{"compound": "hexagonal Hf₆NiGe₂ (hafnium nickel germanide)", "space_group": "P6̄2m", "system": "uniaxial [0001] strain of +1%, laterally clamped", "method": "DFT (PBEsol)", "N(E) within ~0.2 eV of E_F [states/eV per atom]": 0.932, "total energy per atom referenced to zero strain [meV per atom]": 1.082, "uniaxial normal stress (compression negative) [GPa]": 1.731}
{"compound": "trigonal Rh-Pt-Ni-Al compound RhPtNiAl₃", "space_group": "P3m1", "system": "-4.5% (0001) biaxial strain", "method": "HSE06 hybrid DFT", "N(E) within ~0.2 eV of E_F [states/eV per atom]": 0.391}
{"compound": "cubic Cs₃FO₄S", "space_group": "P4̄3m", "method": "DSH", "theoretical minimum direct band gap [eV]": 9.009}
{"compound": "hexagonal Br₂FLa", "space_group": "P6₃/mmc", "system": "-1.5% [112̄0] uniaxial strain", "method": "HSE06+D3", "remark": "without LO-TO splitting", "top zone-centre optical mode [cm^-1]": 317}
{"compound": "cubic Li-Sc-Pt-Sn compound LiScPtSn", "space_group": "F4̄3m", "method": "vdW-DF", "hole effective mass (harmonic mean over directions) [m_0]": 0.349}
{"compound": "zinc-blende AlAs", "space_group": "F-43m", "system": "-1.5% uniaxial strain along [110]", "method": "HSE06 hybrid DFT", "theoretical energy band gap [eV]": 2.0, "measured": "unstrained AlAs (F-43m): band gap = 2.16 eV"}
{"compound": "orthorhombic NbReMo₂Se₈ (niobium rhenium molybdenum selenide)", "space_group": "Pmm2", "system": "(010) plane strained biaxially by +3%, remaining dimensions unchanged", "method": "r2SCAN+rVV10", "⟨d_NN⟩ [Å]": 2.548, "shortest Nb–neighbor distance in the first coordination shell [Å]": 2.590, "first-shell Nb bond distance (max.) [Å]": 2.597}
{"compound": "tetragonal IrRuNi₂Si₂ (iridium ruthenium nickel silicide)", "space_group": "P4mm", "method": "r2SCAN meta-GGA", "remark": "doubtful: the cells may be in different spin or electronic states, so their differences needn't come from the stated change", "cell volume per atom [Å^3/atom]": 12}
{"compound": "tetragonal Sr₄SnTe₅ (strontium tin telluride)", "space_group": "I4/mmm", "method": "r2SCAN meta-GGA", "formation enthalpy [eV atom⁻¹]": -1.7}
{"compound": "orthorhombic ZnGa₂O₄ (zinc gallium oxide)", "space_group": "Cmcm", "method": "DFT (PBEsol)", "lowest zone-center optical phonon frequency (negative if imaginary) [cm^-1]": -43.94, "direction-averaged optical dielectric constant": 4.856, "directionally averaged long-wavelength refractive index": 2.204, "measured": "ZnGa2O4 (Fd-3m): electronic permittivity = 3.78 (single crystal, infrared ellipsometry); ZnGa2O4 (spinel, Fd-3m): refractive index = 2.074 (single crystal, at 300 nm, ellipsometry)"}
{"compound": "cubic AsBr₃Sr₃", "space_group": "Pm3̄m", "method": "SG4", "ε_s": 11}
{"compound": "triclinic Cd₃Mg₂Se₄Te₂Zn", "space_group": "P1", "method": "DFT (PBEsol)", "cell volume per atom [Å^3/atom]": 28}
{"compound": "orthorhombic Ti₂VSi₃ (titanium vanadium silicide)", "space_group": "Amm2", "method": "HISS", "N(E) within ~0.2 eV of E_F [states/eV per atom]": 0.295}
{"compound": "orthorhombic MgS₂TeZn₂", "space_group": "Imm2", "system": "-0.8% [100] uniaxial strain", "method": "PET-OMAD-S (machine-learned potential)", "Tr(κ_L)/3 at 300 K [W/(m·K)]": 8.552, "directionally averaged lattice thermal conductivity at 300 K without isotope scattering [W/(m·K)]": 8.892}
{"compound": "monoclinic SbScSeTe₂", "space_group": "C2/m", "method": "HSE06+D3(BJ)", "formation enthalpy [eV atom⁻¹]": -0.9}
{"compound": "orthorhombic Nb-Ru compound NbRu", "space_group": "Cmmm", "method": "r2SCAN meta-GGA", "density ρ [g cm⁻³]": 10.21, "⟨d_NN⟩ [Å]": 2.706, "length of lattice vector a [Å]": 6.151, "unit-cell parameter b [Å]": 6.765, "lattice constant c [Å]": 3.031, "mean bond length between the Nb site and its 14 nearest neighbours [Å]": 2.927}